Calculated properties

SCAN run on tetragonal BiOI (No. 129) finished: mean atomic volume = 25.5 Å3/atom [experimental value: volume 24.16 Å³/atom (diffraction)]
DFT (r2SCAN) run on AgGaTe2 (I-42d) finished: mean atomic volume = 30.7 Å3/atom [experimental value: volume 29.51 Å³/atom (diffraction)]
DFT (r2SCAN) run on Ti3O5(OH)2 (No. 12) finished: mean atomic volume = 11.6 Å3/atom [experimental value: volume 11.31 Å³/atom (300 K, diffraction)]
rVV10 run on jeppeite (K2Ti6O13) finished: mean atomic volume = 13.0 Å3/atom [experimental value: volume 12.73 Å³/atom (diffraction)]
BEEF-vdW run on P2Se5 (No. 14) finished: mean atomic volume = 33.1 Å3/atom [experimental value: volume 26.97 Å³/atom (295 K, diffraction)]
revTPSS run on YbP (Fm-3m) finished: mean atomic volume = 21.4 Å3/atom [experimental value: volume 21.39 Å³/atom (diffraction)]
DFT (LDA) run on zinc-blende CdSe (No. 216) finished: mean atomic volume = 27.1 Å3/atom [experimental value: CdSe (P63mc): volume 28.05 Å³/atom (diffraction)]
revPBE+D3 run on TmAu3 (Pmmn) finished: mean atomic volume = 18.6 Å3/atom [experimental value: volume 18.83 Å³/atom (diffraction)]
vdW-DF-cx run on 1T-ZrSe2 (No. 164) finished: mean atomic volume = 24.6 Å3/atom
vdW-DF3-opt2 run on antifluorite Be2C finished: mean atomic volume = 6.7 Å3/atom [experimental value: volume 6.77 Å³/atom (diffraction)]
r2SCAN0 run on Eu3In2P4 (No. 58) finished: mean atomic volume = 26.1 Å3/atom [experimental value: volume 25.59 Å³/atom (90 K, diffraction)]
r2SCAN+D4 run on LaRh (Cmcm) finished: mean atomic volume = 23.3 Å3/atom